Co2Au2GaSb (P-6m2)
functional: DFT (PBEsol)
enthalpy of formation: 0.08 eV per atom

CsCl-type ScAg, (001)-plane biaxial strain: -1%
functional: DFT (PBEsol)
volume per atom: 19.3 Å3/atom
experiment: unstrained ScAg (Pm-3m): volume 19.86 Å³/atom (diffraction)

rhombohedral graphite (C) (R-3m)
functional: WC
calculated band gap E$_{g}$: 0.00 eV
experiment: C (diamond, Fd-3m): band gap 5.4 eV (300 K)

In2SbAs (P-6m2)
functional: r2SCAN-L
DOS within ~0.4 eV of E$_{F}$: 0.453 states/eV per atom

Ni$_{2}$LaGe$_{2}$ (I4/mmm)
functional: DFT (r2SCAN)
volume per atom: 17.3 Å3/atom

NbC (F$\bar{4}$3m)
functional: DFT (r2SCAN)
calculated band gap E$_{g}$: 0.00 eV
experiment: NbC (Fm-3m): band gap 0 eV (a metal, no gap)

MgGa2SnN4 (Pmm2), -2.4% uniaxial strain along [010]
functional: HLE17
calculated band gap E$_{g}$: 0.95 eV

CuPt$_{12}$Re$_{3}$ (P4/mmm)
functional: DFT (PBEsol)
DOS within ~0.4 eV of E$_{F}$: 1.139 states/eV per atom

Mg$_{2}$C$_{3}$ (Pnnm), under an applied pressure of 3 GPa
functional: DFT (r2SCAN)
volume per atom: 12.1 Å3/atom

Sc$_{2}$Sr$_{3}$O$_{6}$ (I4/mmm)
functional: optB88-vdW
volume per atom: 15.2 Å3/atom

AgPd (Pmmn)
functional: DFT (PBEsol)
remark: doubtful: the average over energy may be far from the value at the Fermi level itself, and can even change the other way
DOS within ~0.2 eV of E$_{F}$: 0.664 states/eV per atom

MnIr5Al4 (P4/mmm)
functional: MACE-MPA-0 (machine-learned potential)
bulk modulus B: 258 GPa

GdNbO4 (C2/c), -2% uniaxial strain along [010]
functional: DFT (r2SCAN)
electron effective mass: 1.25 mₑ

Ga3B3As4Sb2 (P3m1), -3.6% biaxial strain in the (0001) plane
functional: GAM
volume per atom: 19.6 Å3/atom

CrAs$_{2}$ (Pnn2)
functional: DFT (r2SCAN)
highest spin magnetic moment among all atomic sites: 2.795 μB

GaInLi$_{2}$Se$_{2}$Te$_{2}$ (P1)
functional: revPBE0
calculated direct gap E$_{g}$,dir: 1.910 eV

CoRu$_{6}$ (R$\bar{3}$m), under an applied pressure of 1.5 GPa
functional: hybrid DFT (HSE06)
net magnetic moment μ: 0.85 μB/atom

Ni$_{9}$Hf$_{2}$Mg (P4/mmm), (001)-plane biaxial strain: +2.4%
functional: DFT (r2SCAN)
lattice strain perpendicular to the (001) planes: -2.646 %

NbTi$_{2}$ScO$_{7}$ (Cmcm), in the unit cell of Lu$_{2}$ScNbO$_{7}$
functional: DFT (r2SCAN)
mean nearest-neighbor separation: 1.997 Å
average Ti-site bond length (7 nearest neighbors): 2.295 Å

NiAgBa$_{2}$Sb$_{2}$ (P$\bar{6}$m2)
functional: rev-vdW-DF2
DOS within ~0.2 eV of E$_{F}$: 0.622 states/eV per atom
electron spin polarization in an energy window around E$_{F}$: -21.87 %
highest spin magnetic moment among all atomic sites: 0.158 μB

Mo$_{2}$VZrN$_{4}$ (P2/m), P2/m ordered phase, 67% dissimilar pairs
functional: DFT (PBEsol)
volume per atom: 10.0 Å3/atom

SnCu$_{4}$ (R$\bar{3}$m)
functional: RPA@r2SCAN
remark: doubtful: it includes the strain energy of another functional's geometry
enthalpy of formation: 0.25 eV per atom

Li$_{3}$Zr$_{2}$Hf (I4/mmm)
functional: PET-OMAD-S (machine-learned potential)
lowest optical phonon frequency at Γ (imaginary shown as negative): 67.44 1/cm

DyAgCu4 (F-43m, No. 216), in the unit cell of UAgCu4
functional: DFT (r2SCAN)
net magnetic moment μ: 0.82 μB/atom
experiment: unstrained DyAgCu4 (AuBe5 type, F-43m): saturation moment per atom 1.47 μB (polycrystal, 4.2 K, extrapolated to infinite field, Faraday magnetization)